Ca2O5Sc2 in C2/m, #12 was studied in r2SCAN meta-GGA, where its net moment equals 0.0 μB per atom.
Within r2SCAN meta-GGA, the (120) surface plane of AlIrMn3 in P212121, #19 is found to have a surface energy of 2.0 J/m².
AlCo3Hf2 in P-3m1, #164 was studied in r2SCAN meta-GGA, where its shear modulus equals 96 GPa and its Young's modulus equals 243 GPa.
Within r2SCAN+rVV10, Bi3Te4 in R-3m, #166 is found to have a volume of 34 Å³ per atom.
Se7Sn3 in P-3m1, #164 was studied in r2SCAN+rVV10, where its volume equals 27 Å³ per atom.
As4CdSi2Zn in I-4, #82 (light: 638, lifetime: 1, gap: HSE06, bands: semilocal) was studied in HSE06, with r2SCAN's spin-orbit correction, where its calculated band gap in the cell equals 1.61 eV.
Within r2SCAN meta-GGA, CoGeMn2 in Imm2, #44 is found to have an energy of formation of -0.1 eV per atom.
AlLa2N5W in P1, #1 was studied in r2SCAN meta-GGA, where its volume equals 15 Å³ per atom.
Within r2SCAN meta-GGA, GeInN3Zn in Pna21, #33 is found to have a volume of 13 Å³ per atom.
Within r2SCAN meta-GGA, CCl6Cs7N in P1, #1 is found to have an energy of formation of -1.9 eV per atom.
Within r2SCAN meta-GGA, Fe5GaMn2N8 in Cmm2, #35 is found to have a largest atomic moment of 3.27 μB, a magnetisation of 0.20 T and a size of the spin polarisation at Fermi level of 96 %.
Within r2SCAN meta-GGA, CdRu3W3 in P4/nmm, #129 is found to have a density of 14.52 g/cm³, an energy above competing phases of 208 meV/atom, a cohesive energy of 6.09 eV/atom and a states at Fermi level of 0.73 per eV per atom.
post-perovskite sodium nickel fluoride was studied in r2SCAN meta-GGA, where its largest altermagnetic splitting equals 0.01 eV, its mean altermagnetic splitting equals 0.002 eV and its lead of the best altermagnetic order over the best other equals 0.0 meV per magnetic atom.
FeNTi3 in Pm-3m, #221 was studied in GGA-PBEsol, where its energy of formation equals -0.8 eV per atom.
Within r2SCAN+rVV10, AgAl2SbSe2 in I-4m2, #119 is found to have a volume of 26 Å³ per atom.
GePtZr in F-43m, #216 was studied in HSE06 hybrid DFT, where its calculated band gap equals 1.6 eV.
Bi12NbRh3 in R-3, #148 was studied in r2SCAN meta-GGA, where its energy of formation equals 0.0 eV per atom.
CrMnTe3Zn in P3m1, #156 was studied in r2SCAN+rVV10, where its largest atomic moment equals 4.46 μB, its magnetisation equals 0.34 T, its size of the spin polarisation at Fermi level equals 100 % and its lead of parallel spins over the best other order equals -69 meV per magnetic atom.
CoTi3W6 in P4/mmm, #123 was studied in r2SCAN meta-GGA, where its volume equals 15 Å³ per atom.
Within r2SCAN+DMFT at 600 K, NaNi4O8 in C2/m (double counting: following, bands: r2scan, kelvin: 600) is found to have a magnetic ions' share of the states at the poorer edge of the gap by DMFT, taken as 0 if there is no gap or a wide band sets it of 0.00 %.
Measurements on Ga2S3 (Cc) find a volume of 21.34 Å³/atom (294 K, diffraction). gallium(III) sulfide in Cmc21, #36 was studied in r2SCAN+rVV10, where its volume equals 22 Å³ per atom.
AlS3Ti in P63/mmc, #194 was studied in r2SCAN+rVV10, where its density equals 2.93 g/cm³, its energy above competing phases equals 81 meV/atom, its cohesive energy equals 4.96 eV/atom and its states at Fermi level equals 0.27 per eV per atom.
Within r2SCAN meta-GGA, Sr3RhO5 in C2/c is found to have a density of 5.65 g/cm³, an energy above competing phases of 35 meV/atom, a cohesive energy of 5.14 eV/atom and a states at Fermi level of 0.28 per eV per atom.
Within r2SCAN+rVV10, HfCr2 in Fd-3m is found to have a net moment of 0.0 μB per atom.